First-principles data

We ran PBE on Na6Cl5I (Cmmm) (+1% biaxial strain in the (001) plane) (remark: doubtful) and found that its reciprocal of the direction-averaged inverse hole effective mass is 1.311 m₀. When Al1 O3 Sc1 (R-3c) is calculated with HSEsol, the theoretical Eg (direct) is 5.732 eV. When GeSiN2O (Cm) is calculated with PBE, the volume per atom is 13 Å^3/atom. When Al3 P2 Sb1 (Cc) is calculated with MACE-MPA-0+D3(BJ) (machine-learned potential), the formation enthalpy is -0.4 eV per atom. In the lab, BaO (Fm-3m) shows a band gap of 4.2 eV (single crystal). When NaCl-type BaO is calculated with PW91, the theoretical band gap Eg is 1.9 eV. When Co1 Fe1 Ni1 Pt1 (Pmmm) is calculated with PBEsol, the DOS near EF (about ±0.2 eV) is 0.717 states/eV per atom, the spin polarization P close to the Fermi level is -42.48 % and the maximum site-projected spin moment is 2.830 μB. We ran GW (G0W0@PBE) on Al4 P1 Sb3 (Pmm2) (ε_biax = +2% in the (001) plane) and found that its theoretical band gap Eg is 1.1 eV. When Ta3Mo3C4 (P3m1) is calculated with RPBE (remark: doubtful: it includes the strain energy of another functional's geometry), the formation enthalpy is -0.3 eV per atom. We ran PW91 on a sheet of Pt3 S1 Se2 Te3 and found that its theoretical band gap Eg is 0.0 eV. We ran PBE on Mo3 Te1 (Fm-3m) (remark: doubtful: it includes the strain energy of another functional's geometry) and found that its formation enthalpy is 0.6 eV per atom. Experiment gives Nb1 O4 Y1 (C2/c) a volume of 12.22 Å³/atom (diffraction). When Nb1 O4 Y1 (I-4m2) is calculated with PBEsol, the volume per atom is 15 Å^3/atom. We ran PET-OMAD-S (machine-learned potential) on Cd5 Mg1 S3 Se3 (P3m1) (remark: without LO-TO splitting) and found that its highest optical phonon frequency at Γ is 350 cm⁻¹. We ran PBEsol on SnSi7C8 (P3m1) and found that its volume per atom is 11 Å^3/atom. When Mo1 S2 Te2 W1 (P-6m2) is calculated with rVV10, the lowest zone-center optical phonon frequency (negative if imaginary) is 24.25 cm⁻¹. When La1 Na1 O6 Sn2 (P4/mmm) is calculated with PBE, the volume per atom is 14 Å^3/atom. When Au1 Sc1 Se2 (P3m1) (ε_biax = +2.4% in the (11-20) plane) is calculated with PBE (remark: doubtful: it relaxed to a cell whose proportions differ from the given one's by over 8%), the energy relative to the unstrained structure is 2.800 meV per atom and the avg. in-plane stress (+ = tension) is 0.656 GPa. We ran PBE on Hf1 O8 Zr3 (I-42m) and found that its volume per atom is 12 Å^3/atom. When Sn5MgO6 (P4mm) (+0.75% biaxial strain in the (001) plane) is calculated with HSE06@PBE, the theoretical band gap Eg is 1.0 eV. When ScGaN2 (P3m1) is calculated with PBE, the volume per atom is 13 Å^3/atom. We ran LDA on Co7 Ge6 Zr4 (Im-3m) and found that its volume per atom is 14 Å^3/atom. We ran PBEsol on hcp Ni (P63/mmc) (+0.8% uniaxial strain along [1-100]) (remark: doubtful) and found that its mean Fermi velocity ⟨vF⟩ is 1.945 10⁵ m/s. We ran LAK on W3TaGeSi7 (Cm) and found that its DOS near EF (about ±0.4 eV) is 0.191 states/eV per atom. When a sheet of MnCrS2Br2 is calculated with PBEsol, the net magnetic moment μ is 1.1 μB/atom. When Al4 As3 P1 (Pmm2) (ε_biax = +2.25% in the (001) plane) is calculated with HSE06@PBE, the theoretical band gap Eg is 1.9 eV. When S2 Te1 Zn3 (P3m1) is calculated with PET-OMAD-S (machine-learned potential), the formation enthalpy is -0.6 eV per atom. We ran PBE on TaVS5 (Pm) (at 1 GPa) and found that its DOS near EF (about ±0.2 eV) is 0.588 states/eV per atom and its spin polarization P close to the Fermi level is 22.16 %. We ran MS2 on As1 Nb1 Sb1 Ta1 (Imm2) and found that its DOS near EF (about ±0.2 eV) is 0.228 states/eV per atom and its mean Fermi velocity ⟨vF⟩ is 3.773 10⁵ m/s. We ran PBEsol on Co1 Mn1 Ni6 (Pmm2) and found that its volume per atom is 11 Å^3/atom. We ran PBEsol on 2H-AuAlO2 (P63/mmc) and found that its relative total energy (R-3m phase taken as zero) is 0.06 meV per atom. When a sheet of Ag1 Br1 is calculated with HSE06, the ionisation energy is 7.2 eV. We ran PBE on SnGeTe2 (R-3m) and found that its cell parameter a is 4.375 Å, its c is 21.53 Å, its density is 6.234 g cm⁻³ and its average nearest-neighbour interatomic distance is 3.062 Å. When Se1 Te1 Zn2 (P3m1) is calculated with r²SCAN, the volume per atom is 26 Å^3/atom.